compound, symmetry, system, experimental value, method, remark, ω_max(Γ) [1/cm]
ordered Hf0.5Zr0.5SSe, P-3m1, -, -, PBE+D3(BJ), without LO-TO splitting, 328
LuSc2N3 (lutetium scandium nitride), Immm, "ε_[001] = +0.8%, uniaxial", -, MACE-MPA-0 (machine-learned potential), without LO-TO splitting, 545
ordered Al0.5In0.5GaO3, P-3m1, -, -, PBEsol, without LO-TO splitting, 677
CuCd2GaS4, I-42m, -3.6% biaxial strain in the (100) plane, -, PBE, without LO-TO splitting, 321
Cd2AsI, R3m, -, -, PET-OMat-S+D3(BJ) (machine-learned potential), without LO-TO splitting, 207
BaSi2 (barium silicide), P6/mmm, 1 GPa, "BaSi2 (orthorhombic, Pnma): highest zone-centre phonon = 486 cm⁻¹ (film, Raman microscopy)", PBEsol, without LO-TO splitting, 449
intermetallic NbCoPb, F-43m, "(110) biaxial strain, ε = +1.5%", -, PBE, without LO-TO splitting, 218
ordered CuIn0.5Ga0.5O2, P-3m1, -, -, MACE-MPA-0+D3(BJ) (machine-learned potential), without LO-TO splitting, 679
Sn4Ge7Si, P3m1, -, -, GFN1-xTB (tight binding), without LO-TO splitting, 376
PdTe2 (palladium telluride), Pa-3, 2 GPa, -, MACE-MPA-0 (machine-learned potential), without LO-TO splitting, 149
ordered Zr0.5Hf0.5C, R-3m, -, -, r²SCAN, without LO-TO splitting, 688
Zn2SeTe, P3m1, +3% shear strain between [11-20] and [1-100], -, Stillinger-Weber (force field), without LO-TO splitting, 315
Mo6SiAs, Pm-3, -, -, MACE-MPA-0 (machine-learned potential), without LO-TO splitting, 287
MgSi2 (magnesium silicide), P-3m1, -, -, PBE, without LO-TO splitting, 431
alpha-Ti, P63/mmc, -, -, vdW-DF2, without LO-TO splitting, 183
Mn2AlSb (manganese aluminum antimonide), P21, -, -, PET-OMat-S (machine-learned potential), without LO-TO splitting, 335